DFT results

As measured, LaPd2Al3 (P6/mmm) has a superconducting temperature of 0.8 K. Within DFT-r2SCAN, LaPd2Al3 (P6/mmm) is found to have a dimensionless electron–phonon coupling (EPC) strength λ of 0.43, a relative contribution of the three lowest phonon branches to λ of 28 %, a superconducting Tc of 0.53 K, an anisotropic Tc of 0.80 K, a superconducting transition temperature from the McMillan formula of 0.60 K and an Allen–Dynes Tc of 0.61 K.
Within DFT-r2SCAN, NiRu3Al4 (Pmmm) is found to have a dimensionless electron–phonon coupling (EPC) strength λ of 0.24, a relative contribution of the three lowest phonon branches to λ of 24 %, a superconducting Tc of 0.00 K, an anisotropic Tc of 0.00 K, a renormalized Sommerfeld coefficient γ0(1 + λep) of 12 mJ/(K² mol of formula units) and a density of states at the Fermi level for both spins of 0.51 per eV per atom.
Within DFT-PBEsol, Fe5B2P (I4/mcm) is found to have a minority-spin electron-phonon coupling constant λ of 0.84 and a λtr (minority spin) of 0.84.
Rh6SnSb (Fm-3m) was studied in PBEsol+SOC, where its dimensionless electron–phonon coupling (EPC) strength λ equals 0.41, its relative contribution of the three lowest phonon branches to λ equals 16 %, its superconducting Tc equals 0.38 K, its anisotropic Tc equals 0.54 K, its superconducting transition temperature from the McMillan formula equals 0.44 K and its Allen–Dynes Tc equals 0.44 K.
In experiments on SrAuSi3 (I4mm), the superconducting temperature is 1.6 K (BaNiSn3 type, polycrystal, electrical resistivity). Within DFT-r2SCAN, SrAuSi3 (I4mm) is found to have a dimensionless electron–phonon coupling (EPC) strength λ of 0.50, a relative contribution of the three lowest phonon branches to λ of 23 %, a superconducting Tc of 1.3 K, an anisotropic Tc of 1.4 K, a superconducting transition temperature from the McMillan formula of 1.6 K and an Allen–Dynes Tc of 1.6 K.
Within DFT-r2SCAN, DyRh2Si2 (I4/mmm) is found to have a dimensionless electron–phonon coupling (EPC) strength λ of 0.34, a relative contribution of the three lowest phonon branches to λ of 26 %, a Tc (superconducting, no 4f moments) of 0.00 K, an anisotropic-gap critical temperature with the 4f electrons treated as non-magnetic of 0.00 K, a renormalized Sommerfeld coefficient γ0(1 + λep) of 6.9 mJ/(K² mol of formula units) and a density of states at the Fermi level for both spins of 0.44 per eV per atom.
Within DFT-r2SCAN, Mg6Al7 (R-3m) is found to have a dimensionless electron–phonon coupling (EPC) strength λ of 0.39, a relative contribution of the three lowest phonon branches to λ of 18 %, a superconducting Tc of 0.29 K, an anisotropic Tc of 0.29 K, a superconducting transition temperature from the McMillan formula of 0.35 K and an Allen–Dynes Tc of 0.36 K.
Within DFT-r2SCAN, YNi3Al9 (R32) is found to have a dimensionless electron–phonon coupling (EPC) strength λ of 0.13, a relative contribution of the three lowest phonon branches to λ of 8 %, a superconducting Tc of 0.00 K, an anisotropic Tc of 0.00 K, a renormalized Sommerfeld coefficient γ0(1 + λep) of 5.7 mJ/(K² mol of formula units) and a density of states at the Fermi level for both spins of 0.16 per eV per atom.
Within DFT-r2SCAN, NdRh3C (Pm-3m) is found to have a dimensionless electron–phonon coupling (EPC) strength λ of 0.22, a relative contribution of the three lowest phonon branches to λ of 28 %, a Tc (superconducting, no 4f moments) of 0.00 K, an anisotropic-gap critical temperature with the 4f electrons treated as non-magnetic of 0.00 K, a renormalized Sommerfeld coefficient γ0(1 + λep) of 1.9 mJ/(K² mol of formula units) and a density of states at the Fermi level for both spins of 0.13 per eV per atom.
ScNiSi (Pnma) was studied in DFT-r2SCAN, where its dimensionless electron–phonon coupling (EPC) strength λ equals 0.36, its relative contribution of the three lowest phonon branches to λ equals 25 %, its superconducting Tc equals 0.14 K, its anisotropic Tc equals 0.16 K, its superconducting transition temperature from the McMillan formula equals 0.16 K and its Allen–Dynes Tc equals 0.17 K.
Within DFT-PBEsol, Fe4Ni5 (I4/mmm) is found to have a minority-spin electron-phonon coupling constant λ of 0.84 and a λtr (minority spin) of 0.86.
DyNi4As2 (P42/mnm) was studied in DFT-r2SCAN, where its dimensionless electron–phonon coupling (EPC) strength λ equals 0.26, its relative contribution of the three lowest phonon branches to λ equals 11 %, its Tc (superconducting, no 4f moments) equals 0.00 K, its anisotropic-gap critical temperature with the 4f electrons treated as non-magnetic equals 0.00 K, its renormalized Sommerfeld coefficient γ0(1 + λep) equals 13 mJ/(K² mol of formula units) and its density of states at the Fermi level for both spins equals 0.63 per eV per atom.
Experimentally, Ca3Ir4Ge4 (I-43m) has a superconducting temperature of 1.8 K (roughly, from the heat capacity, on a polycrystal). Ca3Ir4Ge4 (I-43m) was studied in PBEsol+SOC, where its dimensionless electron–phonon coupling (EPC) strength λ equals 0.68, its relative contribution of the three lowest phonon branches to λ equals 22 %, its superconducting Tc equals 3.1 K, its anisotropic Tc equals 3.6 K, its superconducting transition temperature from the McMillan formula equals 3.6 K and its Allen–Dynes Tc equals 3.7 K.
In experiments on PtBi (P63/mmc), the electron–phonon coupling constant is 0.526 (by McMillan's formula from the critical temperature, on a single crystal) and the superconducting temperature is 1.21 K (B8_1). Within PBEsol+SOC, NiAs-type PtBi (P63/mmc) is found to have a dimensionless electron–phonon coupling (EPC) strength λ of 0.52, a relative contribution of the three lowest phonon branches to λ of 46 %, a superconducting Tc of 0.75 K, an anisotropic Tc of 0.80 K, a superconducting transition temperature from the McMillan formula of 0.85 K and an Allen–Dynes Tc of 0.86 K.
In the lab, La3Al (Pm-3m) shows an electron–phonon coupling constant of 0.88 (single crystal, by McMillan's formula, McMillan equation) and a superconducting temperature of 6.06 K (roughly, by heat capacity, on a single crystal). Within DFT-r2SCAN, La3Al (Pm-3m) is found to have a dimensionless electron–phonon coupling (EPC) strength λ of 2.90, a relative contribution of the three lowest phonon branches to λ of 49 %, a superconducting Tc of 16 K, an anisotropic Tc of 16 K, a superconducting transition temperature from the McMillan formula of 12 K and an Allen–Dynes Tc of 16 K.
Cu5Zn8 (I-43m) was studied in DFT-r2SCAN, where its dimensionless electron–phonon coupling (EPC) strength λ equals 0.20, its relative contribution of the three lowest phonon branches to λ equals 15 %, its superconducting Tc equals 0.00 K, its anisotropic Tc equals 0.00 K, its renormalized Sommerfeld coefficient γ0(1 + λep) equals 5.1 mJ/(K² mol of formula units) and its density of states at the Fermi level for both spins equals 0.14 per eV per atom.